How well do first-principles methods describe Na2SrAl4Si4O16 (Iba2)?

Density
- calculated, r2SCAN: 2.91 g/cm³
- expt.: 2.943 g/cm³ (stronalsite, minor Ba present, X-ray cell)
- expt.: 2.95 g/cm³ (stronalsite, minor Ba present, specific gravity)

Volume
- calculated, r2SCAN: 12.88 Å³/atom
- expt.: 12.84 Å³/atom (diffraction)